First-principles data

Within DFT-r2SCAN, cubic ZrAs (Fm3̄m, cubic) is found to have a formation energy of -1.27 eV/atom.
alpha-alane (AlH₃) was studied in DFT-r2SCAN, where its formation energy equals -0.07 eV/atom. When it is measured, the formation enthalpy is -11.4 kJ/mol (by calorimetry).
FeGa4As4Se (Cm) was studied in r2SCAN+rVV10, where its formation energy equals -0.38 eV/atom.
Within r2SCAN+rVV10, cubic ordered AgI₀.₇₅Br₀.₂₅ (Pm3̄m, cubic) is found to have a formation energy of -0.29 eV/atom.
Within r2SCAN+rVV10, monoclinic NaPa₃O₈ (Pm, monoclinic) is found to have a formation energy of -3.61 eV/atom.
LaCuAl4Si2 (P4/mmm) was studied in DFT-r2SCAN, where its formation energy equals -0.34 eV/atom.
hexagonal Sr₂CaCl₆ (P6̄2m, hexagonal) was studied in r2SCAN+rVV10, where its formation energy equals -2.88 eV/atom.
cubic U₄NiGa₁₂ (Im3̄m, cubic) was studied in DFT-r2SCAN, where its formation energy equals -0.43 eV/atom.
trigonal NaY₂Po₃ (P3̄m1, trigonal) was studied in r2SCAN+rVV10, where its formation energy equals -1.25 eV/atom.
monoclinic KSbBr₄ (C2/c, monoclinic) was studied in r2SCAN+rVV10, where its formation energy equals -1.11 eV/atom.
Within DFT-r2SCAN, monoclinic FeMo₂S₄ (C2/c, monoclinic) is found to have a formation energy of -0.77 eV/atom.
tetragonal Mg₄Au₃Bi (P4/mmm, tetragonal) was studied in DFT-r2SCAN, where its formation energy equals -0.48 eV/atom.
trigonal Y₂IrI₂ (P3̄m1, trigonal) was studied in r2SCAN+rVV10, where its formation energy equals -1.21 eV/atom.
tetragonal KMgN (P4/nmm, tetragonal) was studied in DFT-HSE06, where its formation energy equals -0.19 eV/atom.
trigonal Mg₂CdAs₂ (P3m1, trigonal) was studied in DFT-HSE06, where its formation energy equals -0.52 eV/atom.
Within DFT-r2SCAN, orthorhombic NbO(PO₄) (Imm2, orthorhombic) is found to have a formation energy of -2.67 eV/atom.